GGA-PBEsol run on Mn3Si (Fm-3m) finished: volume = 10.7 Å³/atom; vs lab value: volume = 11.67 Å³/atom (diffraction)
PBE+D3 run on rutile chromium dioxide finished: net magnetic moment = 0.67 μB/atom; vs lab value: saturation moment per atom = 0.677 μB (extrapolated to 0 K)
HSE06+D3 run on α-dibismuth trimolybdenum dodecaoxide (remark: D3 may have made this false) finished: electronic permittivity = 4.70
PBE0 run on AsK3Nb2Se11 (Cc), on the r2SCAN+rVV10 structure finished: calculated band gap = 2.61 eV
revTPSS run on potassium lead chloride (KPb2Cl5) (P21/c) (remark: it relaxed far from the starting structure) finished: bulk modulus = 23 GPa
GGA-PBE run on YCrO4 (I41/amd) finished: isotropic shear modulus = 45.3 GPa, isotropic Young's modulus = 121 GPa, isotropic Poisson's ratio = 0.337, elastic constant C11 = 205 GPa, elastic constant C12 = 53.4 GPa, elastic constant C13 = 84.4 GPa
optB86b-vdW run on inverse spinel magnesium indium sulfide (Imma) finished: isotropic shear modulus = 25.6 GPa, isotropic Young's modulus = 68.3 GPa, isotropic Poisson's ratio = 0.336
BEEF-vdW run on selenium tetrachloride (SeCl4) (C2/c) finished: volume = 30.4 Å³/atom; vs lab value: volume = 27.18 Å³/atom (diffraction)
MS2 run on cubic elpasolite Cs2F6KMn finished: spin moment of Mn = 3.22 μB
B3LYP run on olivine cadmium orthogermanate finished: volume = 14.2 Å³/atom; vs lab value: volume = 13.54 Å³/atom (diffraction)
GGA-PBE run on B2 CoTi finished: spin moment of Ti = 0.04 μB, spin moment of Co = 0.98 μB
r2SCAN meta-GGA run on AlC3Ta4 MAX phase finished: elastic constant C66 = 172 GPa